Computed values

Formula; Space group; Theory; V/N [Å³ per atom]; experiment
monoclinic MnNiSb6; C2/m, No. 12; r2SCAN; 25.6; -
orthorhombic SrCa7Mn6Fe2O24; Amm2, No. 38; r²SCAN+U; 10.5; -
La5S6; C2/m; r²SCAN+rVV10; 27.4; -
monoclinic Tl3(HSeO4)(SeO4); Cm, No. 8; r2SCAN; 16.8; -
monoclinic Tl2CaFe3F12; C2/m, No. 12; r²SCAN+U; 16.7; -
monoclinic Cu3Mn(PO4)4; Pm, No. 6; r²SCAN+U; 10.7; -
orthorhombic Sm2Ni3Si5; Ibam, No. 72; r2SCAN; 15.3; -
orthorhombic Cu2NiTeO6; I2_12_12_1, No. 24; r²SCAN+U; 10.9; -
Sc6FeIn2; P-62m; r2SCAN; 22.5; -
trigonal BiSc(PO4)2; P-3m1, No. 164; r2SCAN; 13.0; -
BaInGe2; Pnma; r2SCAN; 28.2; -
Cs3Pb2CuCl9; P-3m1; r²SCAN+rVV10; 30.4; -
Sr3OS2; P-3m1; r2SCAN; 23.8; -
monoclinic PbMnCl6; C2/c, No. 15; r²SCAN+U+rVV10; 24.4; -
monoclinic Hf4CN2; C2/m, No. 12; r2SCAN; 13.6; -
YbReN3; C2/c; r2SCAN; 14.8; -
Dion–Jacobson layered perovskite CsLaTa2O7; -; r2SCAN; 15.8; -
orthorhombic Ca2AuGe3; Fmmm, No. 69; r2SCAN; 22.6; -
orthorhombic V2Pd8As; Immm, No. 71; r2SCAN; 15.2; -
ScPd3Sn; Cmcm; r2SCAN; 16.9; -
tetragonal Cs3Mn2Br2Cl5; I4/mmm, No. 139; r²SCAN+U+rVV10; 30.3; -
rhombohedral Mn3Pd5Sn2; R-3m, No. 166; r2SCAN; 16.1; -
orthorhombic Fe4Rh3Ir; Pmmm, No. 47; r2SCAN; 13.4; -
monoclinic C6H12F6O8S4Sr; C2/c, No. 15; r²SCAN+rVV10; 11.1; volume = 12.12 Å³/atom (143 K, diffraction)
monoclinic YPd3Sb2; C2/m, No. 12; r2SCAN; 20.3; -
Hf2V3Ga; R-3m; r2SCAN; 16.8; -
CsBaVTe4; P21/m; r²SCAN+rVV10; 39.0; -
orthorhombic Sc2C; Pnnm, No. 58; r2SCAN; 17.0; -
orthorhombic Pd3PtAu2; Cmmm, No. 65; r2SCAN; 15.8; -
monoclinic PaI3Br; C2/m, No. 12; r²SCAN+rVV10; 43.0; -
C20H44N4NiO4P2S4; P-1; r²SCAN+rVV10; 9.8; -
orthorhombic SrBiGaO4; Cmcm, No. 63; r2SCAN; 15.9; -